compound & space group & system & functional & remark & result & experimental value \\
\hline
TaPt$_3$Cu & C2/c, monoclinic & - & r2SCAN & - & calculated E$_{gap}$ 0.0 eV & - \\
Y2ZnSnGe & Pmmn & - & r2SCAN & - & stiffness coefficient c$_{11}$ 142 GPa; stiffness coefficient c$_{12}$ 44.7 GPa; stiffness coefficient c$_{13}$ 47.0 GPa; stiffness coefficient c$_{22}$ 109 GPa; stiffness coefficient c$_{23}$ 45.4 GPa; stiffness coefficient c$_{33}$ 116 GPa & - \\
ClO2 & Pbca & - & r2SCAN+rVV10 shifted to the HSE06 gap & - & calculated onset–gap separation (E$_{onset}$ − E$_{gap}$) 0.04 eV; photon energy hν at the 10 per micron onset of direct absorption 1.64 eV; α at 589 nm (direct transitions only) 68 per μm; limiting efficiency of a 0.5-micrometre-thick solar cell based on the direct absorption spectrum 28.6 % & - \\
Au$_5$InTe & P4/mmm, tetragonal & - & r2SCAN & - & gold 5d occupation number per atom 9.7; gold 5d band centre (filled states only, Fermi level at zero) -4.53 eV; indium 5s occupation number per atom 1.3; indium 5s band centre (filled states only, Fermi level at zero) -6.35 eV; indium 5p occupation number per atom 2.4; indium 5p band centre (filled states only, Fermi level at zero) -4.43 eV & - \\
Li2MgSnCl6 & R3 & - & r2SCAN & - & E$_f$ -1.8 eV atom⁻¹ & - \\
LiBaMnS$_3$ & P2$_1$/m, monoclinic & - & r2SCAN & - & mean atoms-in-molecules (AIM) basin volume for Li 3.5 Å³; mean atoms-in-molecules (AIM) basin volume for Ba 27.5 Å³; mean atoms-in-molecules (AIM) basin volume for Mn 10.8 Å³; mean atoms-in-molecules (AIM) basin volume for S 29.5 Å³ & - \\
Pd$_6$AuZn$_2$ & Fmmm, orthorhombic & - & r2SCAN & - & stiffness coefficient c$_{11}$ 217 GPa; stiffness coefficient c$_{12}$ 163 GPa; stiffness coefficient c$_{13}$ 118 GPa; stiffness coefficient c$_{22}$ 192 GPa; stiffness coefficient c$_{23}$ 161 GPa; stiffness coefficient c$_{33}$ 221 GPa & - \\
Sc$_4$Ir$_2$PdGa & R-3m, rhombohedral & iridium-193 Mössbauer spectra & r2SCAN & - & Ir isomer shift δ (vs. Ir metal) 1.73 mm/s & - \\
fergusonite DyNbO$_4$ & - & - & r2SCAN & - & energy separation ΔE to the next valence band 0.10 eV & - \\
YPt$_6$In & P4/mmm, tetragonal & - & r2SCAN & - & stiffness coefficient c$_{11}$ 272 GPa; stiffness coefficient c$_{12}$ 162 GPa; stiffness coefficient c$_{13}$ 167 GPa; stiffness coefficient c$_{33}$ 273 GPa; stiffness coefficient c$_{44}$ 88.3 GPa; stiffness coefficient c$_{66}$ 81.1 GPa & - \\
Zr$_3$PN$_6$ & Cmc2$_1$, orthorhombic & - & r2SCAN & - & V$_{zz}$(P) -0.97 ×10²¹ V/m²; phosphorus electric field gradient (EFG) asymmetry parameter 0.30 & - \\
Rb$_3$Ce$_3$PaTe$_8$ & R-3m, rhombohedral & - & r2SCAN+rVV10 & - & valence-band separation E$_{v1}$ − E$_{v2}$ within the VBM spin channel 0.16 eV; energy separation between the spin-up and spin-down valence-band maxima 1.02 eV & - \\
TlIn$_2$Br$_2$Cl & I4/mmm, tetragonal & - & r2SCAN+rVV10 & - & V$_{zz}$(Tl) -3.81 ×10²¹ V/m²; thallium electric field gradient (EFG) asymmetry parameter 0.00; V$_{zz}$(In) 0.96 ×10²¹ V/m²; indium electric field gradient (EFG) asymmetry parameter 0.00; absolute value of eQV_zz/h at the indium nucleus 17.9 MHz; max. NQR freq. (In) 2.98 MHz & - \\
Sc$_3$Au$_2$Zn$_2$ & Cmmm, orthorhombic & - & r2SCAN & - & lightness in the CIE L*a*b* color space 73; a* value 5; yellowness (b*) 10; C*$_{ab}$ 11 & - \\
La$_5$Pt$_6$In$_{11}$ & Cmmm, orthorhombic & - & r2SCAN & - & free-carrier plasma frequency 2.29 eV; rms Fermi velocity ⟨v_F²⟩^(1/2) 4.49 ×10⁵ m/s; ρ$_0$ × λ 45.8 ×10⁻¹⁶ Ω m²; lowest plasma frequency ω$_p$ 1.36 eV; ħω_p (max) 3.38 eV; resistivity scaling figure of merit ρλ for the best axis 24.0 ×10⁻¹⁶ Ω m² & - \\
Fr$_2$CrSe$_2$ & Ibam, orthorhombic & - & r2SCAN+rVV10 & - & ΔE$_{hull}$ 9 meV per atom; crystal density 5.88 g/cm³; formation energy per atom including spin-orbit coupling -1.055 eV atom⁻¹ & - \\
Pd$_5$Sb & C2/m, monoclinic & - & r2SCAN & - & 4d-projected local density of states at the Fermi level per eV per palladium atom 0.39; 5s-projected local density of states at the Fermi level per eV per antimony atom 0.084; 5p-projected local density of states at the Fermi level per eV per antimony atom 0.41 & - \\
TlAgSe & Pnma, orthorhombic & - & r2SCAN & - & stiffness coefficient c$_{44}$ 21.9 GPa; stiffness coefficient c$_{55}$ 14.0 GPa; stiffness coefficient c$_{66}$ 13.8 GPa & - \\
C$_{11}$H$_{13}$NO & P2$_1$, monoclinic & - & r2SCAN+rVV10 & - & ΔE$_{hull}$ 142 meV per atom; cohesive energy 4.86 eV atom⁻¹; crystal density 1.30 g/cm³ & - \\
C40 TaSi2 & P6422 & - & r2SCAN & metallic, and in good metals electrons carry most of the heat & electronic heat conductivity λ$_e$ at 300 K by the Wiedemann–Franz–Lorenz law 25 W/(m·K); bulk modulus divided by modulus of rigidity 1.25; longitudinal sound velocity 6.67 km/s; transverse sound velocity 4.14 km/s; Debye velocity 4.57 km/s; characteristic Debye temperature Θ 559 K; minimum lattice contribution to the thermal conductivity 1.4 W/(m·K) & Debye temperature 552 K (from elastic constants, resonant ultrasound) \\
K2Ag3Br8 & C2/m & - & HSE06 & - & maximum absolute local magnetic moment on Ag (atomic-sphere integration) 0.25 μ_B; maximum absolute local magnetic moment on Br (atomic-sphere integration) 0.20 μ_B & - \\
ZnTlSb & Pnma, orthorhombic & antimony-121 Mössbauer spectra & r2SCAN+rVV10 & - & chemical isomer shift of antimony with respect to InSb -0.13 mm/s; nuclear quadrupole coupling constant of antimony 0.45 mm/s; V$_{zz}$(Sb) -1.03 ×10²¹ V/m²; antimony electric field gradient (EFG) asymmetry parameter 0.37 & - \\
MgCoRuO6 & P-31c & - & r2SCAN+U & - & DOS at E$_F$ 0.27 per eV per atom & - \\
Rb$_2$AlH$_5$ & P4/mmm, tetragonal & - & r2SCAN & - & mean atoms-in-molecules (AIM) basin volume for Rb 27.2 Å³; mean atoms-in-molecules (AIM) basin volume for Al 4.8 Å³; mean atoms-in-molecules (AIM) basin volume for H 13.4 Å³ & - \\
BaLa$_3$Ru & C2/m, monoclinic & - & r2SCAN & - & barium 5p occupation number per atom 5.9; barium 5p band centre (filled states only, Fermi level at zero) -14.55 eV; lanthanum 5d occupation number per atom 2.2; lanthanum 5d band centre (filled states only, Fermi level at zero) -1.53 eV; lanthanum 4f occupation number per atom 0.2; lanthanum 4f band centre (filled states only, Fermi level at zero) -1.84 eV & - \\
Mg2InSb2 & P-3m1 & - & r2SCAN+rVV10 & - & lightness in the CIE L*a*b* color space 74; a* value -3; yellowness (b*) -7; C*$_{ab}$ 8 & - \\
Y6AuTe2 & Pnma & - & r2SCAN+rVV10 & - & mean atoms-in-molecules (AIM) basin volume for Y 22.8 Å³; mean atoms-in-molecules (AIM) basin volume for Au 40.1 Å³; mean atoms-in-molecules (AIM) basin volume for Te 39.7 Å³ & - \\
Zr$_4$CuGe & P4/mcc, tetragonal & - & r2SCAN & - & hyperbolic window width 0.00 eV; mean imaginary part of the interband dielectric function from 800 to 2500 nm 44 & - \\
La2ZrCu & Cmmm & - & r2SCAN & - & V/N 28 Å³/atom & - \\
Nb$_2$MoAl & P4/mmm, tetragonal & - & r2SCAN & - & shear modulus μ 73.9 GPa; elastic modulus 195 GPa; lateral contraction ratio ν 0.32; crystal density 7.61 g/cm³; bulk modulus 182 GPa; universal anisotropy index (5G_V/G$_R$ + K$_V$/K$_R$ − 6) 0.26 & - \\
Fr$_2$NaAlH$_6$ & Fm-3m, cubic & - & r2SCAN & - & max. NQR freq. (H) 0.027 MHz & - \\
Mn$_4$CrF$_{10}$ & R-3m, rhombohedral & - & r2SCAN+U shifted to the HSE06 gap & - & photon energy hν at the 1 per micron onset of direct absorption 4.82 eV; calculated onset–gap separation (E$_{onset}$ − E$_{gap}$) 1.90 eV; photon energy hν at the 10 per micron onset of direct absorption 7.89 eV; α at 589 nm (direct transitions only) 0.00 per μm; limiting efficiency of a 0.5-micrometre-thick solar cell based on the direct absorption spectrum 0.2 % & - \\